Simulation summary

PBE+D3(BJ) gives the (10-10) surface of CuBi [P63/mmc] (11.3 Å film) (remark: doubtful: it includes the strain energy of another functional's geometry) a surface energy of 1.0 J/m2.
PBEsol predicts that InGaMgO4 [R3m] has a formation energy per atom of -2.1 eV per atom.
MACE-MPA-0 (machine-learned potential) gives HfTiWVO₈ [Pm, No. 6] a Debye temperature ΘD from the average sound velocity of 276.7 K.
Experimentally, YTaO4 (P2/c) has a band gap of 5.1 eV (powder, absorption edge and luminescence excitation). LDA predicts that M'-YTaO₄ [P2/c, No. 13] has a calculated energy gap of 3.9 eV.